Calculated properties

- KBrF2 (C2/m): GGA-PBEsol volume 23.9 Å³/atom
- Ga$_2$GeN$_4$Zn (I-42m), biaxial ε$_∥$ = +1.5%, (001) plane: r²SCAN strain normal to the (001) plane -1.695 %
- YMnIr2Al (I-4m2): BEEF-vdW (remark: not the ground state) density of states within about 0.2 eV of the Fermi level 0.603 states/eV per atom, spin polarisation near the Fermi level -0.76 %, largest spin moment on one atom 3.320 μB
- ZrGa2Al3 (P-4m2): TM density of states within about 0.2 eV of the Fermi level 0.396 states/eV per atom
- GeHfO$_8$Si$_2$ (Immm): r²SCAN transverse speed of sound in a polycrystal 4.806 km/s, elastic Debye temperature 755.4 K
- TaW$_3$ (Immm): HISS lowest optical phonon at the zone centre (negative if imaginary) 158.0 cm⁻¹
- Ba$_2$BiO$_6$Ta (R-3), biaxial ε$_∥$ = +2%, (10-10) plane: GGA-PBEsol (remark: without LO-TO splitting) top optical phonon 745 cm-1
- MgHgSe2 (C2/m): GGA-PBEsol lowest optical phonon at the zone centre (negative if imaginary) -35.54 cm⁻¹
- GeBi4Te7 (P-3m1), +3% shear strain between [1-100] and [0001]: HSE calculated smallest direct gap 0.935 eV; vs lab value: unstrained GeBi4Te7 (P-3m1): band gap 0.22 eV (0 K, intrinsic conductivity against temperature)
- BrCl$_3$KNa$_2$Tl (Pm): PBEsol+D3(BJ) (remark: doubtful: it includes the strain energy of another functional's geometry) energy of formation -1.69 eV/atom
- Ca8Cd3Ag (P422): GGA-PBEsol lowest optical phonon at the zone centre (negative if imaginary) 17.70 cm⁻¹
- Ti4BN3 (Pm-3m), on the lattice of Hf4BN3: optB88-vdW density of states within about 0.2 eV of the Fermi level 0.476 states/eV per atom
- Br$_6$CuHfLi (R3), applied [1-100]–[0001] shear of +0.75%: r2SCAN+D3(BJ) (remark: without LO-TO splitting) top optical phonon 253 cm-1
- Z-phase CrNNb: r²SCAN lowest optical phonon at the zone centre (negative if imaginary) 142.0 cm⁻¹
- Al$_2$AuZn$_3$ (R-3m), lattice parameters set to Mg$_2$AuZn$_3$ values: HSE calculated band gap 0.00 eV
- SrHfPt2 (P4/mmm): GGA-PBEsol (remark: without LO-TO splitting) top optical phonon 157 cm-1
- AgPtZn$_6$ (P-6m2): HSE calculated band gap 0.00 eV
- AlAsGaIn$_2$P$_3$ (Cm): HSE calculated smallest direct gap 1.767 eV
- MoSnW (I4/mmm): CHGNet 0.3.0 (machine-learned potential) (remark: doubtful: it relaxed to a cell whose proportions differ from the given one's by over 8%; without LO-TO splitting) top optical phonon 180 cm-1
- AuHg2GaTe4 (I-42m): GGA-PBEsol volume 31.9 Å³/atom
- Al$_2$Mn (P6/mmm): r²SCAN (remark: not the ground state) volume 15.1 Å³/atom
- Hf2TiNbGe2 (P-4m2): r²SCAN resistivity from phonons at 300 K (in the basal plane) 25.96 μΩ cm, resistivity from phonons at 300 K (along c) 39.79 μΩ cm, electron-phonon coupling constant λ 0.345, electrons' mean free path at 300 K 5.628 nm
- Heusler ZrNi2In (Fm-3m): DFT-LDA density of states within about 0.2 eV of the Fermi level 0.809 states/eV per atom, mean Fermi velocity 3.396 10⁵ m/s
- Ba$_3$Cl$_3$P (Pm-3m), lattice parameters set to Sr$_3$PCl$_3$ values: GGA-PBEsol calculated band gap 0.17 eV
- Ga$_2$In$_3$P$_2$Sb$_3$ (R3m): GGA-PBEsol volume 28.5 Å³/atom
- thortveitite-type Ge$_2$O$_7$Sc$_2$, biaxial ε$_∥$ = +0.75%, (100) plane: DSH+SOC calculated smallest direct gap 7.975 eV
- Ti6BSi2 (P-62m): OFR2 energy of formation -0.68 eV/atom
- As$_3$Ga$_2$In$_2$Sb (P3m1), under uniaxial strain of -0.8% in the [1-100] direction: GGA-PBEsol (remark: without LO-TO splitting) top optical phonon 245 cm-1
- As$_2$NSr$_4$ (I4/mmm): optB88-vdW (remark: doubtful: the average over energy may be far from the value at the Fermi level itself, and can even change the other way) density of states within about 0.2 eV of the Fermi level 0.706 states/eV per atom
- CrAg5 (Cmmm): r²SCAN lowest optical phonon at the zone centre (negative if imaginary) 93.36 cm⁻¹
- GeS (P3m1), biaxial ε$_∥$ = +2%, (0001) plane: rev-vdW-DF2 (remark: without LO-TO splitting) top optical phonon 325 cm-1
- Hg$_3$S$_2$Se (C2): PET-OMat-S+D3(BJ) (machine-learned potential) volume 24.5 Å³/atom